Calculated properties

According to PBE, BaTeO3 in P213 has a computed band-gap energy of 3.9 eV. Experimentally, BaTeO3 (P21/m) has an optical gap of 3.8 eV (from a Tauc plot for direct transitions, at an unstated temperature, by diffuse reflectance, on a powder).
At the HSE06 level, trigonal Rb3YV2O8 in P-3m1, #164 shows a computed band-gap energy of 5.0 eV.
At the r2SCAN level, rhombohedral LiCaN in R-3m, #166 shows a computed band-gap energy of 2.1 eV.
According to HSE06, monoclinic CsAuCl3 in C2/m, #12 has a computed band-gap energy of 2.2 eV.
According to HSE06+D3, AgInSnSe4 in I-4 has a computed band-gap energy of 1.6 eV. As measured, AgInSnSe4 (tetragonal) has a band gap of 0.94 eV.
At the GW (G0W0 from r²SCAN) level, monoclinic Ca3As4 in P2_1/c, #14 (start: r²SCAN) shows a computed band-gap energy of 0.9 eV.
At the HSE06 level, rhombohedral CsHg3SbO6 in R-3, #148 shows a computed band-gap energy of 3.4 eV.
At the HSE06 level, CdVF4 in P2/c shows a computed band-gap energy of 1.6 eV.
At the HSE06 level, Sr2AgSb in Fm-3m shows a computed band-gap energy of 0.3 eV.
At the HSE06 with spin-orbit coupling level, rhombohedral TlBiS2 in R-3m, #166 shows a computed band-gap energy of 0.3 eV. As measured, it has a band gap of 0.4 eV.
At the HSE06 level, orthorhombic Lu2O2S in Pnma, #62 shows a computed band-gap energy of 3.9 eV. When Lu2O2S (P-3m1) is measured, the band gap is 4.48 eV (powder, diffuse reflectance).
According to HSE06, finnemanite (Pb5As3O9Cl) has a computed band-gap energy of 3.6 eV.
According to r2SCAN, BaSrV2O6 in P4/mmm has a computed band-gap energy of 0.0 eV.
According to r2SCAN, monoclinic Li2VBeH6 in P2_1, #4 has a computed band-gap energy of 1.8 eV.
At the r²SCAN+rVV10 level, tetragonal NaRh2As2 in I4/mmm, #139 shows a computed band-gap energy of 0.0 eV.
According to HSE06, rhombohedral Rb2KScF6 in R3, #146 has a computed band-gap energy of 8.5 eV.
According to HSE06, Ag2BaSe2 in I4/mmm has a computed band-gap energy of 1.6 eV.
At the r²SCAN+U level, KV4O5 in P1 shows a computed band-gap energy of 0.6 eV.
At the HSE06 level, NaMgP in P63/mmc shows a computed band-gap energy of 1.9 eV.
According to GW (G0W0 from r²SCAN), cubic Na3LaS3 in Pm-3m, #221 has a computed band-gap energy of 3.3 eV.
At the r²SCAN+U level, tetragonal Ba2AgUO6 in I4/mmm, #139 shows a computed band-gap energy of 0.3 eV.
At the HSE06 level, cubic MgHfF6 in Fm-3m, #225 shows a computed band-gap energy of 9.8 eV.
According to r2SCAN, hexagonal YbSi2 in P6/mmm, #191 has a computed band-gap energy of 0.0 eV.
According to r2SCAN, triclinic CsGdCl4 in P-1, #2 has a computed band-gap energy of 3.9 eV.